DFT results

UCo4Ga [F-43m] | HSE06 | average volume per atom 12.6 Å³/atom
trigonal platinum palladium silicide Pt$_{2}$Pd$_{3}$Si$_{4}$ [P3m1] | HSE06 | average volume per atom 15.9 Å³/atom
rhombohedral Ir-Ni compound Ir$_{3}$Ni$_{2}$ [R$\bar{3}$m] | r2SCAN | average volume per atom 13.0 Å³/atom
monoclinic C$_{2}$H$_{6}$Cd [P2$_{1}$/c] | vdW-DF3-opt2 | average volume per atom 10.3 Å³/atom [measured: volume = 11.16 Å³/atom (150 K, diffraction)]
rhombohedral calcium lead bromide CaPb$_{2}$Br$_{6}$ [R$\bar{3}$m] | rVV10 | average volume per atom 34.4 Å³/atom
triclinic C$_{10}$H$_{22}$MgN$_{4}$O$_{16}$P$_{4}$ [P$\bar{1}$], 2 GPa | rVV10 | average volume per atom 8.7 Å³/atom [measured: C10H22MgN4O16P4 (P-1) at ambient pressure: volume = 9.42 Å³/atom (294 K, diffraction)]
thiourea (CH$_{4}$N$_{2}$S) phase VI, 1 GPa | HSE06+D3 | average volume per atom 10.0 Å³/atom
rhombohedral Ti-Rh-Co-Pb compound TiRhCoPb [R3m] | PET-OMat-S (machine-learned potential) | average volume per atom 16.0 Å³/atom
tetragonal lanthanum nickel manganese silicide La$_{2}$Ni$_{3}$MnSi$_{4}$ [P$\bar{4}$m2] | r2SCAN | average volume per atom 16.6 Å³/atom
rhombohedral Ba$_{2}$SrP$_{2}$O$_{8}$ [R$\bar{3}$m] | r2SCAN | average volume per atom 14.2 Å³/atom
trigonal Sn$_{7}$Si$_{2}$C$_{3}$ [P3m1], 6 GPa | MACE-MPA-0 (machine-learned potential) (remark: doubtful: it relaxed to a cell whose proportions differ from the given one's by over 8%) | average volume per atom 19.5 Å³/atom
orthorhombic Ca-Pd-Ir-In compound Ca$_{2}$PdIrIn [Pmmm] | PBEsol | average volume per atom 22.0 Å³/atom
TaMo2Te6 [P-6m2] | vdW-DF3-opt1 | average volume per atom 26.7 Å³/atom
tetragonal Pd-In-Bi compound PdIn$_{3}$Bi$_{3}$ [I4mm] | PET-MAD-S 1.6 (machine-learned potential) | average volume per atom 26.4 Å³/atom
BaBiSe2F [P4/nmm], +1.5% uniaxial strain along [110] | r2SCAN | average volume per atom 27.5 Å³/atom
rhombohedral V-W compound V$_{6}$W [R$\bar{3}$] | PBEsol | average volume per atom 13.5 Å³/atom